{"formula": "RuAg2", "sg": "Fm-3m", "xc": "GGA-PBEsol", "magnetization M [Bohr magnetons per atom]": 0.63}
{"formula": "Sn3CGe2", "sg": "I-4m2", "case": "+0.75% equibiaxial strain in (001)", "xc": "r²SCAN+rVV10", "average DOS within approximately ±0.2 eV of the Fermi level [states/eV per atom]": 0.135}
{"formula": "Ga2S2Se", "sg": "P-3m1", "case": "at 1.5 GPa", "xc": "PBE+D3(BJ)", "remark": "doubtful", "average distance from each atom to its closest neighbor [Å]": 2.323, "shortest Ga–X distance (X in the first shell) [Å]": 2.305}
{"formula": "Y2InGaO6", "sg": "P-6m2", "case": "+2% [11-20] uniaxial strain, lateral dimensions fixed", "xc": "GGA-PBEsol", "average distance from each atom to its closest neighbor [Å]": 2.065, "shortest In–X distance (X in the first shell) [Å]": 2.091, "longest In bond length in the first coordination shell [Å]": 2.129}
{"formula": "CsErSe4", "sg": "P4/nbm", "case": "+1.6% uniaxial strain along [001]", "xc": "GGA-PBEsol", "remark": "not the ground state", "average DOS within approximately ±0.4 eV of the Fermi level [states/eV per atom]": 0.881, "spin polarization P close to the Fermi level [%]": -80.81, "maximum spin magnetic moment on a single atom [μ_B]": 2.631, "strain energy [meV per atom]": 1.366, "σ (uniaxial, tension positive) [GPa]": 0.866}
{"formula": "W5Co2MnNi2", "sg": "P4/mmm", "xc": "MACE-MPA-0 (machine-learned potential)", "remark": "without LO-TO splitting", "maximum zone-center phonon frequency (no LO-TO splitting) [cm-1]": 221}
{"formula": "Nb2CN", "sg": "P4/mmm", "xc": "revPBE", "remark": "doubtful: it includes the strain energy of another functional's geometry", "relative energy vs. P4/nmm ordering [meV per atom]": -0.050}
{"formula": "VO", "sg": "R-3m", "xc": "PBEsol+U", "maximum spin magnetic moment on a single atom [μ_B]": 2.531}
{"formula": "LaYAl2O6", "sg": "R32", "case": "+2.4% uniaxial strain along [11-20]", "xc": "GGA-PBEsol", "remark": "doubtful: the cells may differ in a second way, such as a distortion that only some of them made, so their differences needn't come from the stated change", "computed smallest direct gap [eV]": 4.251}
{"formula": "1T-PdTe2", "xc": "PBE+D3(BJ)", "average DOS within approximately ±0.2 eV of the Fermi level [states/eV per atom]": 0.482, "⟨vF⟩ [10⁵ m/s]": 6.790, "free-carrier plasma energy averaged over all directions [eV]": 5.992, "unscreened plasma energy in the basal plane [eV]": 6.153, "free-carrier plasma energy in the c direction [eV]": 5.656, "bulk resistivity × MFP, directional mean [10⁻¹⁶ Ω m²]": 11.96, "measured": "plasma energy 4.5 eV (in the basal plane, 10 K, infrared reflectivity)"}
{"formula": "MgCoO2", "sg": "Pmmm", "case": "+2% equibiaxial strain in (100)", "xc": "rigid-ion Morse (force field)", "strain energy [meV per atom]": 7.625, "average in-plane stress (σxx + σyy)/2 (tensile > 0) [GPa]": 6.237}
{"formula": "Na6S5O", "sg": "P31m", "xc": "GGA-PBEsol", "electron effective mass m* [m₀]": 0.35}